At the HSE level, CaPtPb₂O₆ (space group Cmmm) (+4.5% uniaxial strain along [100]) shows an E_strained − E_unstrained of 16.52 meV atom⁻¹ and a stress along the uniaxial loading direction (positive for tension) of 8.479 GPa.

According to r²SCAN, MgS2 (space group Pnnm) (remark: without LO-TO splitting) has a highest phonon wavenumber at q = 0 (without LO–TO splitting) of 506 cm^-1.

According to HSE06+D3(BJ), alpha-As2Te3 (space group C2/m) (-3% uniaxial strain along [001]) has a calculated E_gap of 0.57 eV. Experiment gives unstrained As2Te3 (C2/m) a band gap of 1.0 eV (298 K).

According to GGA-PBEsol, Mg₂LuAg (space group F-43m) has a C44 of 45.32 GPa, a Drude plasma energy ħω_p averaged over directions of 4.565 eV, a ρ × λ (directional average) of 14.34 10⁻¹⁶ Ω m², a polycrystalline Poisson's ratio ν (Hill average) of 0.308, a polycrystalline longitudinal elastic wave velocity vl of 3.752 km s⁻¹ and a transverse sound velocity vt of the polycrystalline aggregate of 1.975 km s⁻¹.

At the DFT-LDA level, Sr₂AuSb (space group P4/mmm) shows a bulk modulus B0 of 52 GPa.

At the B3PW91 level, K₂AgSb (space group Cmcm) (-2.25% uniaxial strain along [100], other dimensions held) shows a calculated E_gap of 2.11 eV.

At the r²SCAN level, In₃Ga₃AlP₇ (space group R3m) shows a lattice parameter along the a axis of 3.992 Å, a cell length c of 68.75 Å, a density of 4.186 g/cc and a mean nearest-neighbour distance of 2.400 Å.

According to r2SCAN+rVV10, Ti₄V (space group I4/m) has a calculated E_gap of 0.00 eV.

At the PET-OMAD-S (machine-learned potential) level, ScHf₂Zr₂ (space group C2/m) shows an arithmetic mean of the Voigt and Reuss shear moduli of 28.11 GPa, a VRH-averaged elastic modulus E of 76.19 GPa, a highest phonon frequency at q = 0 for the cell used in the calculation of 200.1 cm^-1, a mixing enthalpy with respect to I4/m ScZr₄ and I4/m ScHf₄ of -1.831 meV atom⁻¹, a polycrystalline Poisson's ratio ν (Hill average) of 0.355 and a polycrystalline longitudinal elastic wave velocity vl of 3.760 km s⁻¹.

According to HSE, chalcopyrite silver aluminium sulfide (space group I-42d) has a calculated E_gap of 3.17 eV. Experiment gives it a band gap of 3.13 eV (single crystal, room-temperature gap).

According to r²SCAN, Rb₂VBr₄I₂ (space group C2/m) has a ΔHf of -1.47 eV/atom.

At the r²SCAN level, Pb₄SSeTe₂ (space group Pmm2) shows a lattice parameter along the a axis of 4.441 Å, a lattice parameter b of 6.348 Å, a cell length c of 8.940 Å, a density of 7.873 g/cc and a mean nearest-neighbour distance of 3.068 Å.

According to r²SCAN, CdHgMg₅S₇ (space group R3m) has an atomic volume of 23.5 Å3/atom.

At the HSE level, Zr₂FeIn (space group P4/mmm) (remark: doubtful: it relaxed to a cell whose proportions differ from the given one's by over 8%) shows a calculated E_gap of 0.00 eV.

According to GGA-PBEsol, TiSi₂C₃ (space group P3m1) has a directionally averaged hole effective mass (harmonic mean) of 0.808 m0, an arithmetic mean of the Voigt and Reuss shear moduli of 72.13 GPa, a VRH-averaged elastic modulus E of 193.2 GPa, a C11 of 387.3 GPa and a C12 of 113.5 GPa.

According to r²SCAN, SrCdS₂O₈ (space group R-3) (on the lattice of SrMgS2O8) (remark: without LO-TO splitting) has a highest phonon wavenumber at q = 0 (without LO–TO splitting) of 1189 cm^-1.

At the SevenNet-0 (machine-learned potential) level, In₄NPAs₂ (space group P3m1) (-1.5% biaxial strain in the (10-10) plane) shows an atomic volume of 24.7 Å3/atom.

At the DFT-LDA level, HfTi₂NbN₄ (space group P3m1) shows a ΔHf of -1.95 eV/atom.

According to HSE, ordered CaSe₀.₈Te₀.₂ (space group I4/m) (remark: doubtful) has a conduction-band effective mass of 0.37 m0.

According to GGA-PBEsol, Ca₃Zn₃BiAs₂H₃ (space group R3) (on the lattice of Ca3Zn3BiSb2H3) (remark: doubtful) has a mean clamped-ion dielectric constant of 13.00 and a directionally averaged long-wavelength refractive index of 3.606.

At the r²SCAN level, Ba2SrIn2AsP3 (space group Cm) shows a ΔHf of -1.01 eV/atom.

At the GLLB-SC level, MgZn3Se4 (space group P3m1) shows a directionally averaged hole effective mass (harmonic mean) of 0.371 m0.

At the GGA-PBEsol level, Mg₄IrRhSn₂ (space group P-6m2) shows a ΔHf of -0.44 eV/atom.

According to GGA-PBEsol, Mo₃Cu₂Al₃ (space group P3m1) (remark: without LO-TO splitting) has a highest phonon wavenumber at q = 0 (without LO–TO splitting) of 353 cm^-1.